Simulation summary

Within DFT (PBEsol), Ge₄Se₃S [Cm] is found to have a volume of 26.2 Å³ per atom. LaHfAs₂ [R3̄m] was studied in r2SCAN meta-GGA, where its volume equals 23.9 Å³ per atom. Within DFT (PBEsol), In₃AlSbAs₃ [R3m] is found to have a volume of 28.4 Å³ per atom. Within TM, YScIn₂N₄ [Cmmm] is found to have a volume of 12.9 Å³ per atom. In the lab, VAu2 (Cmcm) shows a volume of 15.93 Å³/atom (diffraction). Within DFT-LDA, VAu₂ [I4/mmm] (remark: not the ground state) is found to have a volume of 15.5 Å³ per atom. Within HSE03, Si₄GeC₃ [P4̄3m] ((001) in-plane biaxial strain of -1.6%) is found to have a volume of 12.4 Å³ per atom. When unstrained CdGeP2 (I-42d) is measured, the volume is 22.15 Å³/atom (diffraction). chalcopyrite CdGeP2 [I-42d] (-1% biaxial strain in the (001) plane) was studied in HSE06 hybrid DFT, where its volume equals 22.3 Å³ per atom. Ti₄IrAg [P4/mmm] was studied in HSE06 hybrid DFT, where its volume equals 16.3 Å³ per atom. Within HSE06 hybrid DFT, TiNbWAl [I4̄m2] is found to have a volume of 16.3 Å³ per atom. Al₃GaP₂Sb₂ [C2] was studied in PET-OMAD-S+D3(BJ) (machine-learned potential), where its volume equals 23.5 Å³ per atom. Within DFT (PBEsol), PdInSn [Ima2] is found to have a volume of 20.1 Å³ per atom. Within OFR2, ZrCoNiSi₂ [I4̄m2] ([001] axis strained uniaxially by -2%) is found to have a volume of 13.3 Å³ per atom. Within DFT (PBEsol), ZrNi4Ag [F-43m] is found to have a volume of 12.8 Å³ per atom. Rh₂CuAl [Fm3̄m] was studied in r2SCAN meta-GGA, where its volume equals 13.0 Å³ per atom. Within DFT-LDA, InAl₄Sb₅ [I4̄] is found to have a volume of 29.7 Å³ per atom. MnZnCo2Se4 [P-42m] was studied in HSE06 hybrid DFT, where its volume equals 24.3 Å³ per atom.